Simulation summary

V4CN3 (Cmm2, #35)
functional: HSE06 hybrid DFT
density of states within about 0.2 eV of the Fermi level: 0.464 states/eV per atom

CaMg2Al2Se6 (P1, #1)
functional: PET-OMat-S (machine-learned potential)
elastic Debye temperature: 215.4 K

RbKNaAs (P63mc), on the lattice of RbKNaSb
functional: DFT (PBEsol)
remark: without LO-TO splitting
highest zone-center phonon: 123 cm-1

K2TlAsBr6 (R3)
functional: rev-vdW-DF2
calculated band gap: 1.8 eV

RbLiPtF6 (P312)
functional: r²SCAN+SOC
formation energy: -2.4 eV/atom

Al2BP3 (P3m1)
functional: HSE06 hybrid DFT
calculated smallest direct gap: 2.122 eV

Hf3Zr2S6Se4 (P3m1), at 2 GPa
functional: HSE06+D3(BJ)
calculated smallest direct gap: 1.355 eV

AuCu4In3 (Pmm2, #25)
functional: r2SCAN meta-GGA
density of states within about 0.4 eV of the Fermi level: 0.384 states/eV per atom
highest zone-centre vibration of the computed cell: 258.8 cm⁻¹

GaIn3As4 (P-3m1, #164)
functional: v2-sregTM
remark: doubtful
density of states within about 0.2 eV of the Fermi level: 0.380 states/eV per atom

HgCdC4N4S4 (I-4, #82)
functional: DFT-LDA
calculated smallest direct gap: 2.451 eV
measured: band gap = 3.27 eV

KLiCdTe2 (I-4m2, #119)
functional: PET-OMAD-S (machine-learned potential)
shear modulus (Hill average): 7.70 GPa
Young's modulus (Hill average): 20.42 GPa
elastic constant C11: 45.51 GPa
elastic constant C12: 6.29 GPa
elastic constant C13: 9.79 GPa
elastic constant C33: 34.53 GPa

TiSn2O6 (P-31m, #162)
functional: DFT-LDA
volume: 11 Å³/atom

TaNbWZn (I4/mmm, #139)
functional: PET-OMat-S (machine-learned potential)
bulk modulus: 181 GPa

Be5Pt (F-43m), -3.6% biaxial strain in the (001) plane, other dimensions held
functional: r2SCAN meta-GGA
energy relative to the unstrained cell: 37.00 meV/atom
mean in-plane stress, positive in tension: -20.14 GPa

Mg5SSe4 (I4/mmm, #139), +1.5% (001) biaxial strain, out-of-plane dimension fixed
functional: evGW@r²SCAN
calculated smallest direct gap: 3.584 eV

BCl (P42/nmc), at 2 GPa
functional: HSE06+D3
remark: without LO-TO splitting
highest zone-center phonon: 1410 cm-1
measured: BCl (P42/nmc) at ambient pressure: highest zone-centre phonon = 1302 cm⁻¹ (Raman and infrared spectroscopy)

In3GaS4 (Cmcm, #63)
functional: r2SCAN meta-GGA
hole mass (harmonic mean over directions): 0.571 m_e

LaSe2 (Immm, #71), +0.75% equibiaxial strain in (010)
functional: DFT (PBEsol)
remark: without LO-TO splitting
highest zone-center phonon: 278 cm-1

CdHgZn2Se4 (P-42m)
functional: PET-OMat-S+D3(BJ) (machine-learned potential)
elastic constant C44: 27.71 GPa
Poisson's ratio (Hill average): 0.341
longitudinal speed of sound in a polycrystal: 3.633 km/s
transverse speed of sound in a polycrystal: 1.785 km/s
elastic Debye temperature: 202.2 K

Cs4BeAs2 (R-3m, #166)
functional: r2SCAN meta-GGA
remark: without LO-TO splitting
highest zone-center phonon: 778 cm-1

Fr2AsCl5 (I4mm, #107), +1.5% equibiaxial strain in (001)
functional: PET-MAD-S 1.6 (machine-learned potential)
volume: 35 Å³/atom

monteponite (CdO), -1.2% equibiaxial strain in (001)
functional: BLYP
remark: without LO-TO splitting
highest zone-center phonon: 257 cm-1
measured: unstrained CdO (rocksalt, Fm-3m): highest zone-centre phonon = 262 cm⁻¹ (infrared measurements)

Pt3Al (P-6m2, #187), fixed Au3Al cell
functional: r2SCAN meta-GGA
density of states within about 0.2 eV of the Fermi level: 0.528 states/eV per atom
Drude plasma energy (mean over directions): 5.657 eV
Drude plasma energy (in the basal plane): 6.028 eV
Drude plasma energy (along c): 4.831 eV
resistivity times mean free path, ρλ (mean over directions): 9.875 10⁻¹⁶ Ω m²
resistivity times mean free path, ρλ (in the basal plane): 8.078 10⁻¹⁶ Ω m²

FeNi2Te4 (C2/m, #12), at p = 5 GPa
functional: N12
volume: 18 Å³/atom